Calculated properties

LiNbO3-type LiTaO₃(112̄0) surface, 10.3 Å thick by DFT (PBE) → electron affinity 3.26 eV
orthorhombic MgSiN2 (Pna21), (100) surface, 10.6 Å film by DFT (PBE) → electron affinity 2.34 eV
rutile ZnF₂(0 0 1) surface (P4₂/mnm), 7.8 Å thick by r2SCAN meta-GGA → electron affinity 3.52 eV
rutile GeO₂(1 0 0) surface, 13.3 Å thick by HSE06@PBE → electron affinity 5.99 eV
Mg₂CdO₃(1 1 0) surface (I4/mmm), 6.7 Å thick by DFT (PBE) → electron affinity 3.11 eV
Al₂PSb(112̄0) surface (R3m), 18.5 Å thick by DFT (PBEsol) → electron affinity 4.44 eV
MgTe3 (P-421m), (100) surface, 15.5 Å film by HSE06 hybrid DFT (remark: doubtful: the cells may differ in a second way, such as a distortion that only some of them made, so their differences needn't come from the stated change) → electron affinity 4.57 eV
K2PdC2 (P-3m1), (11-20) surface, 5.2 Å film by DFT (PBE) → electron affinity 0.76 eV
rocksalt PbSe(1 1 0) surface (Fm3̄m), 17.4 Å thick by HSE06@PBE → electron affinity 3.80 eV; vs expt.: PbSe (Fm-3m): electron affinity = 4.2 eV
α-GeSe (Pnma), sheet, 2 layers by HSE06@PBE → electron affinity 3.35 eV; vs expt.: GeSe (Pnma): electron affinity = 4.27 eV (ionisation energy less the band gap)
LaTaO₄(0 1 0) surface (Cmc2₁), 22.5 Å thick by DFT (PBE) → electron affinity 2.77 eV
In₃P₂As(0 1 0) surface (Imm2), 12.6 Å thick by DFT-LDA → electron affinity 4.53 eV